How well do first-principles methods describe C4H5CuN2S3 (P21/c)?

Volume
- calculated, r2SCAN+rVV10: 12.2 Å³/atom
- expt.: 13.02 Å³/atom (293 K, diffraction)